Calculations on CsSrF3 [Pm-3m] with r2SCAN yield a formation energy of -3.67 eV per atom. With r2SCAN, we obtain for CsUO$_{3}$Cl [P2$_{1}$/m] a volume of 23.1 Å³ per atom. As measured, CsUO3Cl (P21/m) has a volume of 22.59 Å³/atom (296 K, diffraction). Calculations on hexagonal Y2O2S [P-3m1] with r2SCAN+rVV10 yield a volume of 16.3 Å³ per atom. With r2SCAN+D4, we obtain for ordered W$_{0.5}$Mo$_{0.5}$Se$_{2}$ [Pmm2] a computed band gap of 1.35 eV. In the lab, W0.5Mo0.5Se2 (monolayer, P63/mmc) shows an optical gap of 1.65 eV (monolayer, 12 K, photoluminescence). With r2SCAN, of the electrons alone, at long wavelengths, we obtain for Na2HfF6 [P321] a refractive index of 1.392 and a birefringence of 0.013. Calculations on Tl2Ba2Si2O7 [R-3m] with r2SCAN yield a density-of-states mass of the electrons of 3.65 mₑ, an electron mass in the lightest direction of 0.82 mₑ, an electron mass in the heaviest direction of 19.89 mₑ, an electrons' distance to the next band at their edge of 1.83 eV, a density-of-states mass of the holes of 4.65 mₑ and a hole mass in the lightest direction of 0.79 mₑ. With r2SCAN+rVV10, we obtain for La$_{6}$SnSb [Fm-3m] a field gradient Vzz at La of 12.43 10²¹ V/m², an asymmetry η of the gradient at La of 0.33 and a frequency of ¹³⁹La's highest NQR line of 13.12 MHz. With r2SCAN+rVV10, we obtain for CuCrS$_{2}$ (copper chromium disulfide) [R3m] a density-of-states mass of the electrons of 8.20 mₑ, an electron mass in the lightest direction of 1.56 mₑ, an electron mass in the heaviest direction of 32.3 mₑ, an electrons' distance to the next band at their edge of 0.72 eV, a density-of-states mass of the holes of 1.64 mₑ and a hole mass in the lightest direction of 0.83 mₑ. Calculations on NaLi2CaF5 [P4/mmm] with r2SCAN yield a computed band gap of 7.13 eV. Calculations on Ca$_{2}$Y$_{3}$Ge$_{3}$ [P6$_{3}$/mcm] with r2SCAN yield a volume of 25.9 Å³ per atom. Calculations on ordered Sn$_{2.5}$Si$_{0.5}$O$_{6}$P [P2$_{1}$] with r2SCAN+rVV10 yield a change of the mean refractive index with pressure of 32.36 10⁻³ per GPa, a largest stress-optic coefficient of 8.06 per TPa, a largest acousto-optic figure of merit for longitudinal sound of 29.67 10⁻¹⁵ s³/kg and a largest Brillouin figure n⁷p²/ρv of 533 10⁻⁹ m² s/kg. With r2SCAN+rVV10, we obtain for tetragonal BaNi2As2 [I4/mmm] a formation energy of -0.76 eV per atom. Calculations on AuICl$_{2}$ [P3$_{1}$21] with PET-MAD, harmonic (on a structure that the potential relaxed and DFT didn't) yield a lowest optical phonon at Γ (negative if imaginary) by a learned potential of 13 cm⁻¹, a highest phonon at Γ without the LO shift by a learned potential of 341 cm⁻¹, a lowest phonon among the waves that double the cell (negative if imaginary) by a learned potential of 1 cm⁻¹, a most imaginary phonon (negative, or 0 if there is none) by a learned potential of 0 cm⁻¹, a top of the phonon spectrum by a learned potential of 342 cm⁻¹ and a mean phonon frequency by a learned potential of 129 cm⁻¹. Calculations on KSnCl$_{3}$ (potassium trichlorostannate) [R-3] with HSE06 yield a computed least direct gap of 4.45 eV. Calculations on ScPt$_{2}$Zn [Fm-3m] with r2SCAN yield a volume of 15.8 Å³ per atom. Calculations on NbS$_{2}$Br$_{2}$ [C2/m] with DD-r2SCANH with spin-orbit coupling yield an excess of the least direct gap over the band gap by DD-r2SCANH of 0.01 eV.